Computed values

trigonal B3AsO6 in P31m, #157
functional: r2SCAN+rVV10
magnetic moment: 0.00 μB per atom

tetragonal Ta4NiSe in P4/nmm, #129, ISPIN = 1
functional: r2SCAN+rVV10
volume: 17.2 Å³ per atom

hexagonal CoO
functional: r²SCAN
density: 5.40 g/cm³
cohesive energy: 4.89 eV/atom
expt.: CoO (Fm-3m): cohesive energy 911.8 kJ/mol, or 4.725 eV per atom (298 K); CoO (rock salt, Fm-3m): density 6.394 g/cm³ (295 K, X-ray density)

tetragonal LaMnFeSi2 in I-4m2, #119
functional: r²SCAN
volume: 17.7 Å³ per atom

Mn2RuBr7 in C2/m
functional: r2SCAN+U+rVV10
density: 4.76 g/cm³
energy above competing phases: 22 meV/atom

Sr2YbTaO6 in P21/c
functional: the Hubbard-I limit (on PBEsol, with multiplets scaled to measurement)
valence of the lanthanide in the Hubbard-I limit: 3
charge-transfer energy from the filled bands to the 4f shell: 4.2 eV

hexagonal ZnMoN2 in P6_3mc, #186
functional: r²SCAN
shear modulus: 112 GPa
Young's modulus: 293 GPa

trigonal Cs4Hf5O12 in P-3m1, #164
functional: r2SCANh
formation energy: -3.10 eV per atom

monoclinic Cu2PtCl6 in C2/m, #12
functional: r2SCAN+rVV10
volume: 21.7 Å³ per atom

orthorhombic AcNi4Pb in Cmmm, #65
functional: r²SCAN
density: 10.86 g/cm³
energy above competing phases: 142 meV/atom
cohesive energy: 4.27 eV/atom
states at Fermi level: 0.83 per eV per atom

LBO (LiB3O5) in Pna21
functional: r2SCAN+rVV10
shear modulus: 50 GPa
Young's modulus: 126 GPa

orthorhombic KNi2F7 in Imma, #74
functional: r2SCAN+U
largest atomic moment: 1.65 μB
magnetisation: 0.17 T
lead of parallel spins over the best other order: 9 meV per magnetic atom

tetragonal NaBaAg2Te4 in P4mm, #99
functional: r2SCAN+rVV10
density: 6.35 g/cm³
energy above competing phases: 3 meV/atom
cohesive energy: 3.26 eV/atom
states at Fermi level: 0.30 per eV per atom

hexagonal LaCuGe in P6_3/mmc, #194
functional: GGA-PBE
formation energy: -0.67 eV per atom

molybdomenite (PbSeO3)
functional: r2SCAN+rVV10
magnetic moment: 0.00 μB per atom

trigonal YNi2O6 in P-31m, #162
functional: r²SCAN
density: 5.15 g/cm³
energy above competing phases: 103 meV/atom
cohesive energy: 4.99 eV/atom
states at Fermi level: 0.64 per eV per atom

monoclinic Na2BeP2O7 in C2, #5
functional: HSE
calculated band gap: 6.77 eV

tetragonal LaPt3B in P4mm, #99
functional: GGA-PBE
density: 14.35 g/cm³
energy above competing phases: -37 meV/atom
cohesive energy: 6.31 eV/atom
states at Fermi level: 0.12 per eV per atom

monoclinic Co3Fe6Ga3O16 in Pm, #6
functional: r2SCAN+U
volume: 10.6 Å³ per atom

monoclinic Li2ReO3 in C2/c, #15
functional: r²SCAN
largest atomic moment: 0.70 μB
magnetisation: 0.00 T
lead of parallel spins over the best other order: -92 meV per magnetic atom

orthorhombic Al(OH)F2 in Cmm2, #35
functional: HSE
calculated band gap: 7.01 eV

CsCuCd3Te4 in C222
functional: r2SCAN+rVV10
calculated band gap: 1.73 eV

tetragonal Ba2LaCu3O6 in P4/mmm, #123
functional: r²SCAN
formation energy: -2.10 eV per atom

monoclinic Cs2NaMn3F12 in C2/m, #12
functional: GGA-PBE
volume: 18.3 Å³ per atom